compound	space group	case	functional	volume [Å³/atom]	measured
TiW$_3$Al$_2$C$_2$	P$\bar{3}$m1	P$\bar{3}$m1 atomic arrangement with 17% mixed pairs	PBEsol	13	-
TbAl$_4$	Imma	biaxially strained by -2% in the (001) plane	MACE-MPA-0 (machine-learned potential)	19	-
TiGeO$_4$	Cmmm	-	PET-OMAD-S (machine-learned potential)	10	-
Sc3V3Tl2C2	P-4m2	-	PET-OMat-S (machine-learned potential)	16	-
AlB2-type TaB2	P6/mmm	-0.75% biaxial strain in the (0001) plane	PBEsol	9	unstrained TaB2 (P6/mmm): volume = 8.90 Å³/atom (diffraction)
TaNbMo2P4	Imm2	-	PBE	15	-
NbAs	Fm-3m	-	PBEsol	18	NbAs (I41md): volume = 17.39 Å³/atom (diffraction)
chalcopyrite CuGaSe$_2$	-	[110] axis strained uniaxially by +2%	CHGNet 0.3.0 (machine-learned potential)	23	unstrained CuGaSe2 (I-42d): volume = 21.76 Å³/atom (293 K, diffraction)
PbSn5O6	P4mm	-	rev-vdW-DF2	18	-
WP2	Cmc21	-2.4% uniaxial strain along [100]	PET-OMAD-S (machine-learned potential)	14	unstrained WP2 (Cmc21): volume = 14.64 Å³/atom (diffraction)
BaGd$_2$PbO$_5$	P4/mbm	-	PBE+U	17	-
Li$_2$CO$_3$	P6$_3$/mmc	-	r²SCAN	9	Li2CO3 (C2/c): volume = 9.73 Å³/atom (diffraction)
Li$_2$MnGaO$_4$	C2	-	PBE+U	9	-
NaBiTe2	R3m	-	PBEsol	40	-
tausonite (SrTiO$_3$)	-	[111] axis strained uniaxially by +1.2%	LDA	12	unstrained SrTiO3 (Pm-3m): volume = 11.91 Å³/atom (diffraction)
AlCu	R-3m	-2% biaxial strain in the (0001) plane	MACE-MPA-0 (machine-learned potential)	13	unstrained AlCu (C2/m): volume = 14.03 Å³/atom (diffraction)